Task: estimate the r2SCAN+rVV10 result for Rb3Ho2ErTe6 (space group C2/m, no. 12).
Answer: formation energy -1.64 eV per atom

Task: estimate the r²SCAN result for Zn<sub>2</sub>Pt<sub>2</sub>O<sub>7</sub> (space group No. 227).
Answer: formation energy -0.83 eV per atom

Q: What does r²SCAN give for SrSeO<sub>3</sub> (space group No. 1)?
A: The formation energy is -2.02 eV per atom.
As measured, SrSeO3 (phase not stated) has a formation enthalpy of -250.4 kcal/mol (298 K).

Q: What does r²SCAN give for Ni<sub>4</sub>Cu<sub>7</sub>Zn (space group No. 2)?
A: The formation energy is 0.00 eV per atom.

Q: What does r2SCAN+U give for Sr<sub>2</sub>VMoO<sub>6</sub> (space group No. 42)?
A: The formation energy is -2.79 eV per atom.

Q: What does r²SCAN give for Ca<sub>3</sub>Cu<sub>2</sub>Si<sub>3</sub> (space group No. 63)?
A: The formation energy is -0.47 eV per atom.

Task: estimate the r²SCAN result for Ti<sub>6</sub>O<sub>2</sub>N (space group No. 58).
Answer: formation energy -1.80 eV per atom

Q: What does r²SCAN give for BiNbO<sub>4</sub> (space group No. 15)?
A: The formation energy is -2.17 eV per atom.

Task: estimate the r²SCAN result for La<sub>4</sub>Ga<sub>2</sub>N (space group No. 12).
Answer: formation energy -0.82 eV per atom

Q: What does r²SCAN give for HfNi<sub>15</sub> (space group No. 123)?
A: The formation energy is -0.08 eV per atom.

Q: What does r²SCAN give for UNp<sub>2</sub>Pu<sub>3</sub>N<sub>6</sub> (space group No. 12)?
A: The formation energy is -1.59 eV per atom.

Task: estimate the r²SCAN result for uranyl molybdate (UMoO6) (space group P21/c).
Answer: formation energy -2.68 eV per atom
When UMoO6 (P21/c) is measured, the formation enthalpy is -1972 kJ/mol, or -2.555 eV per atom (give or take 0.017, at 298 K, by scanning calorimetry of its decomposition).